First-principles data

Ti2CrAl2CuS8 [Cm, no. 8] by DFT-HSE06 => ε∞ 7.81, n 2.79, linear birefringence 0.112, normal-incidence reflectance below the band gap 0.224, high-frequency polarizability α∞ 41.6 Å³ per formula unit
La4O4SeS2 [Amm2, no. 38] by DFT-HSE06 => ε∞ 5.26, n 2.29, linear birefringence 0.407, normal-incidence reflectance below the band gap 0.154, high-frequency polarizability α∞ 31.7 Å³ per formula unit
Ni3Cs2Se4 [Fmmm, no. 69] by DFT-HSE06 => ε∞ 5.80, n 2.41, linear birefringence 0.460, normal-incidence reflectance below the band gap 0.171, high-frequency polarizability α∞ 34.4 Å³ per formula unit
orthorhombic perovskite terbium scandate by DFT-r2SCAN => ε∞ 4.39, ε_ion 20.2, n 2.10, linear birefringence 0.057, normal-incidence reflectance below the band gap 0.125, high-frequency polarizability α∞ 7.80 Å³ per formula unit [experiment: electronic permittivity 4.2 (single crystal, oscillator fit of polarized infrared reflectivity); TbScO3 (Pnma): refractive index 2.11 (film, ellipsometry at 400 nm)]
rubidium lanthanum tungstate (RbLaW2O8) [C2/m, no. 12] by DFT-r2SCAN => ε∞ 3.86, ε_ion 9.59, n 1.96, linear birefringence 0.067, normal-incidence reflectance below the band gap 0.106, high-frequency polarizability α∞ 20.6 Å³ per formula unit
Fe2TlS3 [P2_1/m, no. 11] by r²SCAN and HSE06 => ε∞ 6.95, ε_ion 12.8, n 2.64, linear birefringence 0.534, normal-incidence reflectance below the band gap 0.203, high-frequency polarizability α∞ 22.0 Å³ per formula unit
Sr4Te2SeS [P2/m, no. 10] by r²SCAN and r²SCAN+rVV10 => ε∞ 5.02, ε_ion 5.56, n 2.24, linear birefringence 0.013, normal-incidence reflectance below the band gap 0.147, high-frequency polarizability α∞ 35.8 Å³ per formula unit
MnCu2SiTe4 [I-42m, no. 121] by DFT-HSE06 => ε∞ 8.61, n 2.93, linear birefringence 0.104, normal-incidence reflectance below the band gap 0.242, high-frequency polarizability α∞ 36.8 Å³ per formula unit